Simulation summary

crystal	symmetry	case	method	remark	result	measured
MgFe2O4	Imma	-	PBE+D3	D3 may have made this false	Fe spin moment 3.41 μB	MgFe2O4 (spinel, Fd-3m): ordered moment = 3.89 μB (for Fe, Fe3+ on tetrahedral A site, 14 mol% Mg on A sites, neutron diffraction)
rhombohedral BaLiB9O15	R-3c	r²SCAN-relaxed geometry	G0W0 from HSE06	-	calculated energy band gap 9.46 eV	-
wolframite-type TaInO4	-	-	BEEF-vdW	-	unit-cell parameter a 4.892 Å; b 5.893 Å; unit cell dimension c 5.231 Å; beta 91.35 °	a = 4.826, b = 5.775, c = 5.155 Å (wolframite, powder XRD, on the paper's own axes)
monoclinic Zn2MoO7Se	P21	-	HSE06	-	calculated energy band gap 5.38 eV	-
eta-AuSn4	Ccce	-	r2SCANh	-	volume 25.3 Å³/atom	AuSn4 (Aea2): volume = 24.84 Å³/atom (diffraction)
B11 AgTi	P4/nmm	-	revPBE	-	unit-cell parameter a 2.942 Å; unit cell dimension c 8.288 Å	a = 2.903 Å
cubic Tm-Pt compound TmPt3	Pm-3m	-	BLYP	4f moments left out	magnetic moment 0.00 μB/atom	-
NaCl-type TbN	-	-	revPBE	-	incompressibility 152 GPa	bulk modulus = 176 GPa (high-pressure X-ray powder diffraction to 43 GPa)
BaCuB2O5	C2	-	revPBE+D3	of the electrons alone, at long wavelengths	n 2.00; birefringence magnitude 0.541	-
hexagonal Laves phase Al2Zr	-	-	BEEF-vdW, with its ensemble's spread	-	heat of formation -0.56 eV per atom	formation enthalpy = -40.8 kcal/mol (298 K)
cubic SrF2	Fm-3m	-	r2SCAN0	-	unit-cell parameter a 5.767 Å	a = 5.794 Å (fluorite type (C1))
fluorite-type YH2	-	-	revTPSS	-	unit-cell parameter a 5.189 Å	a = 5.205 Å (CaF2 type)